1. YPd5Te in P4/mmm: DFT-PBEsol bulk modulus 139 GPa
2. L21 MnPd2In, biaxial ε_∥ = +0.75%, (001) plane: DFT (r2SCAN) density 9.785 g/cm³, mean distance to the nearest neighbour 2.763 Å, shortest distance from Pd to its first shell of neighbours 2.763 Å, longest distance from Pd to its first shell of neighbours 2.763 Å, strain normal to the (001) plane -1.296 %
3. rhombohedral O2 Pb1 V1 in R-3m, +2% [11-20] uniaxial strain: BEEF-vdW density of states within about 0.2 eV of the Fermi level 0.859 states/eV per atom, mean Fermi velocity 2.304 10⁵ m/s, spin polarisation near the Fermi level 90.37 %, largest spin moment on one atom 1.737 μB, energy relative to the unstrained cell -1.640 meV/atom, uniaxial stress, positive in tension 0.981 GPa
4. rhombohedral Mo1 S4 Ti1 in R3m: DFT (LDA) (remark: doubtful: it includes the strain energy of another functional's geometry) formation energy -1.19 eV per atom
5. 1T-Gd2CCl2 in P-3m1: HISS calculated band gap 1.30 eV [experimental value: band gap 0.39 eV (layered trigonal MXene-type, powder, UV-vis-NIR diffuse reflectance)]
6. AlB2-type magnesium diboride in P6/mmm: DFT (r2SCAN) density of states within about 0.4 eV of the Fermi level 0.213 states/eV per atom, Drude plasma energy (mean over directions) 7.088 eV, Drude plasma energy (in the basal plane) 7.255 eV, Drude plasma energy (along c) 6.742 eV, resistivity times mean free path, ρλ (mean over directions) 9.313 10⁻¹⁶ Ω m², resistivity times mean free path, ρλ (in the basal plane) 8.634 10⁻¹⁶ Ω m² [experimental value: plasma energy 6.3 eV (roughly, along c, from the spectral weight below 1.7 eV, at room temperature, by ellipsometry and reflectivity, on a single crystal), plasma energy 6.3 eV (in the basal plane, 295 K, ellipsometry and reflectivity)]
7. orthorhombic Ag1 Au1 Se6 Sr2 Y2 in Amm2: PET-OMAD-S (machine-learned potential) formation energy -1.51 eV per atom
8. TaTiAu8 in Cmmm: PET-OMAD-S (machine-learned potential) bulk modulus 163 GPa
9. Co2AlGe2 in P-3m1: DFT-PBEsol volume 13.2 Å³ per atom
10. HfTaAl4 in F-43m: PET-MAD-S 1.6 (machine-learned potential) volume 16.1 Å³ per atom
11. trigonal cadmium diphosphide (CdP2) in P-3m1: r2SCAN+rVV10 density 4.454 g/cm³, mean distance to the nearest neighbour 2.548 Å, lattice constant a 3.190 Å, lattice constant c 7.378 Å, mean distance from the Cd site to its 12 nearest neighbours 3.382 Å [experimental value: CdP2 (α, Pna21): density 4.19 g/cm³ (single crystal, directly measured density)]
12. LiScSeTe in R3m: DFT-PBEsol lowest optical phonon at the zone centre (negative if imaginary) 108.2 cm⁻¹
13. trigonal ordered Hf0.75Ti0.25P in P3m1: DFT-PBEsol elastic constant C33 269.1 GPa, elastic constant C44 144.9 GPa, Poisson's ratio (Hill average) 0.252, longitudinal speed of sound in a polycrystal 5.610 km/s, transverse speed of sound in a polycrystal 3.230 km/s, elastic Debye temperature 416.2 K
14. wurtzite zinc(II) sulfide in P6_3mc, +0.75% [1-100] uniaxial strain: Stillinger-Weber (force field) energy relative to the unstrained cell 0.201 meV/atom, uniaxial stress, positive in tension 0.418 GPa
15. hexagonal Hf1 O1 S1 Ti1 in P6_3mc: DFT (r2SCAN) density 8.671 g/cm³, mean distance to the nearest neighbour 2.298 Å, lattice constant a 3.127 Å, lattice constant c 12.41 Å, mean distance from the O site to its 6 nearest neighbours 2.275 Å
16. monoclinic ordered ZnS0.5Se0.25Te0.25 in Cm: optB86b-vdW calculated band gap 0.94 eV
17. monoclinic ordered PbS0.75Te0.25 in C2/m: vdW-DF3-opt2 volume 28.3 Å³ per atom
18. rhombohedral F3 La3 S1 Se2 in R32, constrained to the Y3Se2SF3 lattice: DFT-PBEsol calculated band gap 0.85 eV
19. Rb2ZrBr5I in I4mm: DFT-PBEsol mean electronic relative permittivity 3.827, long-wavelength refractive index (mean over directions) 1.956, birefringence (extraordinary less ordinary index) 0.045
20. Ba2RhTaO6 in Fm-3m: DFT (LDA) volume 12.8 Å³ per atom
21. trigonal As2 Cu1 Ni1 in P-3m1: PET-OMat-S (machine-learned potential) formation energy -0.14 eV per atom
22. orthorhombic Ga5 Sb3 Se3 in Pmm2: PET-OMAD-S (machine-learned potential) lowest optical phonon at the zone centre (negative if imaginary) 34.59 cm⁻¹, mean lattice thermal conductivity at 300 K 3.218 W/(m K), mean lattice thermal conductivity at 300 K with a single isotope of each element 3.258 W/(m K)
23. tetragonal Cu1 Ti1 Zr2 in P4/mmm: DFT-PBEsol bulk modulus 117 GPa
24. tetragonal Cl1 Lu1 O4 Sb2 in P4/mmm: r2SCAN+D3(BJ) static dielectric constant 33.2
25. monoclinic tungsten diarsenide (WAs2) in C2/m: hybrid DFT (HSE06) volume 16.7 Å³ per atom
26. K2HgSnSe4 in I-42m, at 2 GPa: PET-OMAD-S (machine-learned potential) volume 25.6 Å³ per atom [experimental value: K2HgSnSe4 (I-42m) at ambient pressure: volume 28.27 Å³/atom (diffraction)]
27. hexagonal Al1 C1 Ta1 Zr1 in P-6m2: DFT (r2SCAN) volume 15.6 Å³ per atom
28. monoclinic Ag3 Cd1 Pt6 in Pm, biaxial ε_∥ = +1.5%, (010) plane: PET-OMAD-S (machine-learned potential) (remark: without LO-TO splitting) highest zone-center phonon frequency 204 cm⁻¹
29. Ga7N3Sb4 in R3: DFT (LDA) (remark: doubtful: it includes the strain energy of another functional's geometry) formation energy -0.17 eV per atom
30. orthorhombic Al3 As1 Sb2 in Imm2, under 3 GPa: DFT (r2SCAN) lattice constant a 4.191 Å, lattice constant b 12.57 Å, lattice constant c 5.917 Å, density 4.253 g/cm³, mean distance to the nearest neighbour 2.501 Å, shortest distance from As to its first shell of neighbours 2.433 Å
31. Cu2In in Fd-3m: hybrid DFT (HSE06) lowest optical phonon at the zone centre (negative if imaginary) 64.94 cm⁻¹
32. tetragonal ordered Mo0.5W0.5Se3 in P4/n: DFT (r2SCAN) (remark: without LO-TO splitting) highest zone-center phonon frequency 386 cm⁻¹